## Bi₁₂Ni₄Sr (#204)
r2SCAN+rVV10 results
volume: 26.3 Å³/atom

## 2H-barium cobaltate (#194)
r2SCAN+rVV10 results
volume: 12.8 Å³/atom
experimental value: BaCoO3 (P-6m2): volume = 13.11 Å³/atom (diffraction)

## CaMgO₆Ti₂ (#146)
HSE06 results
volume: 11.0 Å³/atom

## Al₃CdGaSb₄Se (#160)
r2SCAN+rVV10 results
volume: 28.9 Å³/atom

## Ba3AlAs3 (Cmce)
r²SCAN results
volume: 32.9 Å³/atom
experimental value: volume = 32.33 Å³/atom (200 K, diffraction)

## ClCs₃O (#62)
r2SCAN+rVV10 results
volume: 33.2 Å³/atom
experimental value: volume = 34.30 Å³/atom (diffraction)

## BaGe₂Rh₃ (#74)
PBEsol results
volume: 17.8 Å³/atom

## O₆Pb₃Ti (#36)
r²SCAN results
volume: 15.5 Å³/atom

## AlDy₂S (#63)
r2SCANh results
volume: 22.7 Å³/atom

## Ba3Zn2In3 (Cmcm)
r2SCAN+rVV10 results
volume: 31.9 Å³/atom

## Si₂Te (#59)
r2SCAN+rVV10 results
volume: 25.1 Å³/atom

## InPd₃Ti (#123)
r²SCAN results
volume: 16.2 Å³/atom

## Fe₉HfZr₂ (#166)
r²SCAN results
volume: 14.2 Å³/atom

## P₂S₆Sr₂ (#14)
r²SCAN results
volume: 24.2 Å³/atom

## Ag₂MgO₄Si (#7)
HSE06 results
volume: 13.2 Å³/atom

## BMg₈Pt₄ (#227)
r²SCAN results
volume: 17.6 Å³/atom

## CeNi (#63)
r2SCAN+rVV10 results
volume: 19.9 Å³/atom

## Mg₃NiPr (#65)
r²SCAN results
volume: 22.4 Å³/atom

## tetragonal strontium hafnium oxide
r2SCAN+rVV10 results
volume: 13.6 Å³/atom

## Ni3In2Se2 (R-3m)
r2SCAN+rVV10 results
volume: 16.8 Å³/atom

## B₆Er₂Rh₉ (#191)
r²SCAN results
volume: 13.4 Å³/atom

## Mg₂N₃Nb (#15)
r2SCAN+rVV10 results
volume: 12.2 Å³/atom

## Al₅Co₆Fe (#164)
r²SCAN results
volume: 11.4 Å³/atom

## layered perovskite Ca₃O₇Ti₂
PBEsol results
volume: 11.8 Å³/atom

## Cd₇Mg₈PbS₈Se₈ (#8)
HSEsol results
volume: 25.6 Å³/atom

## half-Heusler BiNiY
r2SCAN+rVV10 results
volume: 22.1 Å³/atom

## GeILa (#164)
r2SCAN+rVV10 results
volume: 32.4 Å³/atom

## Hf15RhSi16 (Cm)
r²SCAN results
volume: 16.8 Å³/atom

## Al₄Pr₃Si₆ (#164)
r²SCAN results
volume: 21.2 Å³/atom

## Ag₂Li₆Sn (#166)
r2SCAN+rVV10 results
volume: 16.4 Å³/atom

## β-molybdenum diboride (#166)
r2SCAN+rVV10 results
volume: 9.1 Å³/atom
experimental value: MoB2 (P6/mmm): volume = 8.27 Å³/atom (diffraction)

## BiCuS (#1)
r²SCAN results
volume: 23.9 Å³/atom